* CuAuO₄F₂ (C2), two-dimensional crystal, layer count 2: HSE06 electron affinity χ 6.03 eV
* ScGaN2 (Pmmn), (010) surface, 9.0 Å film: PBEsol (remark: doubtful: it includes the strain energy of another functional's geometry) surface energy 1.11 J m⁻²
* InAlS3 (R3c): PET-OMat-S (machine-learned potential) (remark: without LO-TO splitting) highest-frequency Γ mode without LO–TO splitting 348 cm-1
* SnCuO2 (P4mm), sheet, 1 layer: PBE+D3(BJ) vacuum work function 5.09 eV
* NbTaCP (P-6m2): PET-OMat-S (machine-learned potential) average volume per atom 16.6 Å³ per atom
* CoF2 (P42/mnm), neutral Li interstitial, under -1.6% of biaxial strain in the (001) plane, 24-atom cell: PBEsol maximum host-atom displacement 0.151 Å
* Zr4CN3 (R-3m), neutral N-on-C antisite, 32-atom cell, from the pure elements: MACE-MPA-0 (machine-learned potential) E_f -1.66 eV
* ordered Ta₀.₂₅Nb₀.₇₅Co₂ (P-4m2), Ti-on-Nb substitution (next to 12 Co and 4 Nb), 1 out of 6: PBEsol electronic DOS in a window of about ±0.4 eV centered on the Fermi energy 1.424 states/eV per atom
* Pt₃NaB (P6/mmm), Ga-on-Pt substitution, 1 out of 18: r2SCAN substitution energy E_sub 0.26 eV
* zincblende InP (1 1 0), 8.4 Å thick layer: PBE IP 5.24 eV; vs expt.: ionisation energy 5.85 eV ((110) face, photoemission)
* Cu3Sn (P63/mmc), Zn substituting for Sn, 1 in 6: PBEsol substitution energy E_sub 0.02 eV
* TaZrC₂ (R-3m), neutral vacancy on the Zr sublattice, 28-atom supercell: PBEsol electronic DOS in a window of about ±0.4 eV centered on the Fermi energy 0.229 states/eV per atom
* Sn₂SiGe₃ (P3m1), In-on-Sn substitution (next to 3 Ge and 1 Si), 1 out of 8: r2SCAN electronic DOS in a window of about ±0.4 eV centered on the Fermi energy 0.136 states/eV per atom
* PtHfS₂Se₂ (1 1 0) (Imm2), 5.3 Å thick layer: HSE06+D3(BJ)-ATM IP 6.07 eV
* Ca6SnPbO2 (Fm-3m): r2SCAN average volume per atom 22.7 Å³ per atom
* ordered Ge₀.₇₅Si₀.₂₅ (11-20) (R3m), 6.0 Å slab, dangling bonds saturated with H: r2SCAN IP 4.77 eV
* Mg2SnO4 (Pbam), (100) surface, 13.0 Å film: rigid-ion Morse (force field) surface energy 1.74 J m⁻²
* HfSiO₄ (1 0 0) (P-42₁m), 9.0 Å thick layer: WC computed direct band gap 4.734 eV
* GeSi5C2 (R3m): PBE+D3(BJ) electronic DOS in a window of about ±0.2 eV centered on the Fermi energy 0.229 states/eV per atom
* AgCuAl (I4mm), (100) surface, 11.0 Å film: EAM (force field) surface energy 1.28 J m⁻²
* Si₃C (P-4m2), P-on-Si substitution (next to 2 C), 16.7% P-doped: PBE c-axis length 4.864 Å, mean distance between the dopant and its 2 nearest neighbours 1.985 Å, relative variation of the volume per atom -0.605 %
* MnInV2O8 (C2/m): PBE (remark: doubtful: it includes the strain energy of another functional's geometry) formation energy from the elements -2.01 eV/atom
* wurtzite CdTe (P6₃mc): r2SCAN computed direct band gap 1.095 eV; vs expt.: CdTe (P63mc): band gap 1.47 eV (film, UV-Vis absorption)
* cubic SnTe: PET-MAD-S 1.6 (machine-learned potential) vL (polycrystal) 3.207 km/s, speed of sound (shear waves, polycrystal) 1.793 km/s, Debye temperature derived from elastic moduli 186.1 K; vs expt.: longitudinal speed of sound 3005 m/s, transverse speed of sound 1838 m/s, Debye temperature 130 K (calorimetric, specific heat)